Calculated properties

| crystal | symmetry | system | method | remark | result | expt. |
|---|---|---|---|---|---|---|
| NbTa2HfC4 | #8 | under biaxial strain of -2.25% in the (001) plane, other dimensions fixed | r²SCAN | - | mean distance to the nearest neighbour 2.199 Å; shortest distance from C to its first shell of neighbours 2.187 Å; longest distance from C to its first shell of neighbours 2.267 Å | - |
| B2 iron rhodium | #221 | - | MACE-MPA-0 (machine-learned potential) | - | longitudinal speed of sound in a polycrystal 5.378 km/s; transverse speed of sound in a polycrystal 2.493 km/s; elastic Debye temperature 349.2 K | - |
| AlFeY | #38 | - | PBE | - | volume 18.1 Å³ per atom | - |
| B2 AuMg | - | - | PBEsol | - | volume 17.2 Å³ per atom | volume 17.31 Å³/atom (diffraction) |
| PdZrSi2 | #31 | uniaxial [001] strain of +2% | PBEsol | - | longest distance from Si to its first shell of neighbours 2.931 Å; mean transverse strain -0.537 % | - |
| ZrSi2O6 | #21 | - | PBE | doubtful: it includes the strain energy of another functional's geometry | formation energy -2.96 eV per atom | - |
| Cu2NiCo | #25 | uniaxial [100] strain of +2% | PBE | - | density of states within about 0.2 eV of the Fermi level 0.915 states/eV per atom; spin polarisation near the Fermi level -57.55 %; largest spin moment on one atom 1.796 μB; energy relative to the unstrained cell 2.154 meV/atom | - |
| WC-type tantalum mononitride | - | uniaxial [1-100] strain of +1.6% | PBEsol | without LO-TO splitting | highest zone-center phonon 547 cm⁻¹ | - |
| TiZrP2Cl2 | - | two-dimensional structure, +2% equibiaxial in-plane strain | r²SCAN | doubtful | ionization energy 5.84 eV | - |
| VTaGe2 | #166 | - | PBE | not the ground state | density of states within about 0.2 eV of the Fermi level 1.058 states/eV per atom; mean Fermi velocity 2.256 10⁵ m/s; spin polarisation near the Fermi level 37.09 %; largest spin moment on one atom 1.034 μB | - |
| NbSnPb2O6 | #123 | pressurized to 15 GPa | LDA | - | change in volume -7.235 % | - |
| MoWO4 | #187 | under biaxial strain of -3% in the (0001) plane, other dimensions fixed | PBE+D3(BJ) | - | electron effective mass 0.68 electron masses | - |
| RuTiSr2O6 | #87 | - | r²SCAN | - | formation energy -2.81 eV per atom | - |
| stannite-type SnCdCu2Te4 | - | pressurized to 0.5 GPa | LDA | - | volume 28.8 Å³ per atom | - |
| L12 ZnPt3 | - | - | r²SCAN | - | density of states within about 0.2 eV of the Fermi level 0.909 states/eV per atom | - |
| YSc2In2N5 | P-1 | - | PBEsol | - | volume 12.4 Å³ per atom | - |
| FeSe (ferrous selenide) | - | two-dimensional structure, uniaxially strained by +2% along a shortest lattice vector | PBE | doubtful; without LO-TO splitting | highest zone-center phonon 328 cm⁻¹ | - |
| Al2SbAs | #115 | - | r²SCAN | - | hole mass (harmonic mean over directions) 0.224 m_e; shear modulus (Hill average) 37.86 GPa; Young's modulus (Hill average) 94.99 GPa; elastic constant C11 122.1 GPa; elastic constant C12 24.43 GPa | - |
| Cd2SeTe | #160 | - | Stillinger-Weber (force field) | - | elastic Debye temperature 216.3 K | - |
| AlYLa2O6 | #38 | - | PBEsol | - | hole mass (harmonic mean over directions) 1.125 m_e | - |
| Ta4PtAl11 | C222 | - | PBE | - | volume 15.9 Å³ per atom | - |
| ScGe2SbS5 | - | two-dimensional structure | PBEsol | - | computed band gap 0.85 eV | - |
| AlNbHfC | #164 | uniaxial [0001] strain of +1.5% | r²SCAN | - | computed band gap 0.00 eV | - |
| Mo3W | #10 | - | SCAN | - | density of states within about 0.2 eV of the Fermi level 0.505 states/eV per atom; mean Fermi velocity 7.869 10⁵ m/s | - |